Simulation summary

rocksalt ClLi
functional: PET-OMAD-S (machine-learned potential)
formation energy from the elements: -1.87 eV atom⁻¹
experiment: formation enthalpy = -408.5 kJ/mol, or -2.117 eV/atom (compiled standard enthalpy)

monoclinic O8TiV3 in C2/m, +0.75% shear strain between [100] and [010]
functional: DFT (LDA)
magnetization M: 0.23 μB/atom

SnReSSe3 in P3m1
functional: DFT (LDA)
DOS within ~0.2 eV of EF: 0.578 states/eV per atom

tetragonal KMgSb in P4/nmm
functional: TASK
calculated band-gap energy: 2.86 eV

Cd2MgSeTe2 in P3m1
functional: DFT-r2SCAN
calculated Eg^dir: 0.934 eV

rhombohedral CdPb3SSe3 in R3m, +2% biaxial strain in the (0001) plane, other dimensions held
functional: PET-OMAD-S (machine-learned potential)
E_strain: 7.431 meV/atom
mean biaxial stress (tension positive): 2.158 GPa

trigonal C2Si in P3m1, -2.4% biaxial strain in the (0001) plane
functional: DFT-PBE
static dielectric constant: 9.1

monoclinic Al4As2PSb in Cm
functional: DFT-PBE
lowest zone-centre optic mode frequency (negative when imaginary): 63.40 cm-1

W2SeO9 in Cmmm
functional: DFT-PBE
theoretical density: 5.666 g cm⁻³
mean NN distance: 1.865 Å
length of lattice vector a: 7.400 Å
lattice parameter b: 12.34 Å
c: 3.792 Å
average distance from the Se site to its 6 nearest neighbors: 1.842 Å

Sn2GeSeTe2 in P-3m1
functional: DFT-HSE06
calculated band-gap energy: 0.26 eV

tetragonal HfN2Zr in P4/mmm, +2.4% biaxial strain in the (001) plane, other dimensions held
functional: DFT (LDA)
DOS within ~0.2 eV of EF: 0.325 states/eV per atom
average Fermi velocity: 9.748 10⁵ m/s

hexagonal GeIn2MgO6 in P-6m2
functional: HSE06@PBE
calculated Eg^dir: 1.893 eV

trigonal CHf4NS2 in P312
functional: DFT-PBE
relative energy vs. P-3m1 ordering: -13.84 meV/atom

orthorhombic O5Ta2 in Cmmm
functional: DFT-PBE
calculated band-gap energy: 2.25 eV
experiment: O5Ta2 (phase not stated): band gap = 3.9 eV

zinc-blende BP in F-43m
functional: SCAN
remark: without LO-TO splitting
highest optical phonon frequency at Γ: 835 cm-1
experiment: highest zone-centre phonon = 794 cm⁻¹ (zinc blende, 300 K, Raman scattering)

cubic Ti in Im-3m
functional: GFN1-xTB (tight binding)
volume: 17.8 A^3/atom
experiment: volume = 17.68 Å³/atom (298 K, diffraction)

Se2Ta, free-standing 2D crystal
functional: DFT-PBE
lowest zone-centre optic mode frequency (negative when imaginary): 130.2 cm-1

body-centered cubic Ru, at 4 GPa
functional: EAM (force field)
volume: 13.3 A^3/atom
experiment: Ru (P63/mmc) at ambient pressure: volume = 13.55 Å³/atom (diffraction)

CdI2, free-standing 2D crystal, -1.5% biaxial strain in its plane
functional: DFT-PBEsol
E_strain: 3.141 meV/atom
mean in-plane 2D stress (positive = tensile): -0.587 N/m

HfSnSe2Te2 in Pm, +2.4% biaxial strain in the (100) plane, other dimensions held
functional: DFT (LDA)
remark: doubtful
DOS within ~0.2 eV of EF: 0.305 states/eV per atom

tetragonal CrN in I4/mmm
functional: DFT (LDA)
DOS within ~0.4 eV of EF: 0.820 states/eV per atom
max. atomic spin moment ms: 2.269 μ_B
experiment: CrN (phase not stated): ordered moment = 2.36 μB (for Cr, 4.2 K, low-temperature distorted phase, neutron diffraction)

orthorhombic O3SiZn in Ibam
functional: mBJ
calculated band-gap energy: 5.89 eV

cubic perovskite O3SrTi, +1.6% uniaxial strain along [111]
functional: PBE+U
calculated Eg^dir: 2.450 eV
experiment: unstrained O3SrTi (Pm-3m): smallest direct gap = 3.74 eV (photoelectrolysis quantum efficiency)

monoclinic Ge5P8Si in Pm
functional: DFT-PBEsol
volume: 22.2 A^3/atom

cubic O3ScY in Pm-3m
functional: WC
remark: doubtful: it includes the strain energy of another functional's geometry
formation energy from the elements: -3.38 eV atom⁻¹

tetragonal Cl3Cs2I3Pb2 in P-4m2
functional: PBE+D3(BJ)
remark: without LO-TO splitting
highest optical phonon frequency at Γ: 210 cm-1

tetragonal PtRuW6 in P4/mmm
functional: MACE-MPA-0 (machine-learned potential)
shear modulus (VRH average): 39.54 GPa
polycrystalline Young's modulus (Hill): 113.1 GPa
second-order elastic constant C11: 304.5 GPa
second-order elastic constant C12: 251.2 GPa
second-order elastic constant C13: 258.4 GPa
second-order elastic constant C33: 304.6 GPa

β-F2Pb
functional: DFT-PBE
lowest zone-centre optic mode frequency (negative when imaginary): 95.14 cm-1
mean clamped-ion dielectric constant: 3.284
long-wavelength refractive index n∞ averaged over polarisation directions: 1.812
double refraction (ne − no): 0.000
experiment: electronic permittivity = 2.9 (fluorite, approximate value), refractive index = 1.731 (β, high-frequency electronic limit, n infinity)

BaBrI in F-43m
functional: PET-MAD-S 1.6 (machine-learned potential)
lowest zone-centre optic mode frequency (negative when imaginary): 77.00 cm-1

trigonal Pb3SSe2 in P-3m1
functional: DFT-PBE
calculated band-gap energy: 0.45 eV

trigonal In8S3Se4Te in P3m1
functional: SevenNet-0+D3(BJ) (machine-learned potential)
formation energy from the elements: -0.49 eV atom⁻¹

NaRb3H4 in Pmmm, +1% uniaxial strain along [010], other dimensions held
functional: DFT (LDA)
directional harmonic mean hole mass ⟨1/mh*⟩⁻¹: 0.626 mₑ